Calculated properties

PbSe2 in Pbcn / SevenNet-0 (machine-learned potential) (remark: doubtful) / volume: 30.6 Å3/atom
C2H6Zn in P21/c / DD-RSH-CAM / computed VBM–CBM gap: 7.16 eV
Np in P4/nmm, +3.6% biaxial strain in (001), no Poisson relaxation / SevenNet-l3i5 (machine-learned potential) / lowest ω_opt(Γ) (< 0 if imaginary): 27.31 cm-1
Rb2PdBrCl2I in Amm2 / DFT-HSE06 / formation enthalpy: -1.42 eV atom⁻¹
In3GaBSb5 in R3m, -2% uniaxial strain along [0001] / DFT-r2SCAN / density of states within about 0.2 eV of the Fermi energy: 0.074 states/eV per atom / elastic strain energy: 3.753 meV per atom / σ_uniaxial (tensile > 0): -1.920 GPa
Cr4Mo3 in C2/m / DFT-r2SCAN / volume: 13.3 Å3/atom
Co2FeNiS6 in R3, uniaxially strained by +0.75% along [0001] / DFT-PBEsol / density of states within about 0.2 eV of the Fermi energy: 0.440 states/eV per atom / elastic strain energy: 0.225 meV per atom / σ_uniaxial (tensile > 0): 0.871 GPa
BaCaAl4O8 in Pm, (100) plane strained biaxially by -2.25% / DFT-HSE06 (remark: doubtful: two programs disagree under PBEsol) / elastic strain energy: 10.84 meV per atom
Ti4CoAl3 in Cm, (001) plane strained biaxially by -1% / PET-OMat-S (machine-learned potential) / volume: 15.4 Å3/atom
Ta5V2 in R-3m / WC / density of states within about 0.2 eV of the Fermi energy: 1.489 states/eV per atom
Mg2ZrTiN4 in P2/m / SevenNet-0 (machine-learned potential) / B0: 201 GPa
Cr2TiNbN4 in P2/m, spins parallel / DFT-r2SCAN / net magnetic moment μ: 0.45 μB/atom
RuGe in C2/m, +2% uniaxial strain along [001] / DFT-PBEsol / cell parameter a: 11.54 angstrom / b: 3.805 angstrom / unit cell dimension c: 5.658 angstrom / crystal density: 9.611 g cm⁻³ / mean nearest-neighbour (NN) spacing: 2.490 angstrom / minimum first-shell coordination distance d_min of Ru: 2.449 angstrom
Mg3WN4 in C2/m, (001) plane strained biaxially by -0.5% / DFT-PBEsol / volume: 11.9 Å3/atom
CaRh3Ge2 in P6/mmm, uniaxially strained by -3% along [0001] / DFT-HSE06 (remark: doubtful) / elastic strain energy: 9.634 meV per atom
ordered In0.5Ga0.5P in P3m1 / GLLB-SC / average electron effective mass: 0.12 m_0; vs experimental value: In0.5Ga0.5P (alloy, F-43m): electron mass 0.092 m_e (film, optically detected cyclotron resonance)
Zn2STe in R3m / Stillinger-Weber (force field) (remark: without LO-TO splitting) / highest phonon wavenumber at q = 0 (without LO–TO splitting): 419 cm-1
ordered Ga2Te0.75Se0.25 in Amm2 / MACE-MPA-0 (machine-learned potential) / volume: 24.1 Å3/atom
brookite TiO2 in Pbca, +1.5% biaxial strain in the (001) plane / DFT-r2SCAN / longest Ti bond length in the first coordination shell: 2.049 angstrom / strain component in the direction normal to (001): -1.439 %
Ag6TaNbS8 in P-4m2 / LAK / computed VBM–CBM gap: 2.02 eV
Cd2SiO4 in I4/mmm / DFT-PBEsol / crystal density: 7.163 g cm⁻³ / mean nearest-neighbour (NN) spacing: 1.930 angstrom / cell parameter a: 3.522 angstrom / unit cell dimension c: 11.85 angstrom / mean distance d_avg of the 9 nearest atoms from the Cd site: 2.480 angstrom
BaSnZr2O6 in Amm2 / MACE-MPA-0 (machine-learned potential) / volume: 15.3 Å3/atom
C2H4N2S2 in P21/c, P = 4 GPa / rVV10 (remark: doubtful) / direction-averaged hole mass mh (harmonic mean): 2.153 m_0
Co2MnNi6 in C2/m / MACE-MPA-0 (machine-learned potential) / Hill-averaged shear modulus GH: 97.48 GPa / aggregate Young's modulus Y (VRH): 249.3 GPa / Voigt-Reuss-Hill Poisson ratio ν_VRH: 0.279 / longitudinal sound speed in the polycrystalline material: 6.057 km s⁻¹ / vt (polycrystal): 3.354 km s⁻¹ / elastic Debye temperature θD: 497.5 K
C6H6N4O2 in P-1 / r2SCAN+D3(BJ) (remark: doubtful: the cell isn't fully relaxed) / average electron effective mass: 2.67 m_0
Ge2Bi2S2Te3 in R3m / DFT (LDA) (remark: doubtful: it includes the strain energy of another functional's geometry) / formation enthalpy: -0.20 eV atom⁻¹
AgSeO2F in P21/m / PBEsol0 / computed Eg^dir: 4.718 eV
InGaS3 in P61, -3% uniaxial strain along [0001] / HSE12s / computed VBM–CBM gap: 3.33 eV; vs experimental value: unstrained InGaS3 (P61): band gap 2.73 eV (imaging spectroscopic ellipsometry)
Hf2SnS2Se4 in P3m1 / rev-vdW-DF2 (remark: doubtful: the gap is so narrow that the bands may be inverted) / direction-averaged hole mass mh (harmonic mean): 0.267 m_0
Ga7P4As3 in R3m / DFT-PBEsol / direction-averaged hole mass mh (harmonic mean): 0.176 m_0
Pb2H3Br in P-3m1 / DFT-HSE06 (remark: doubtful: it includes the strain energy of another functional's geometry) / formation enthalpy: 0.12 eV atom⁻¹
CsZnCdBO3Cl2 in R3, P = 1 GPa / DFT-PBEsol / volume: 23.4 Å3/atom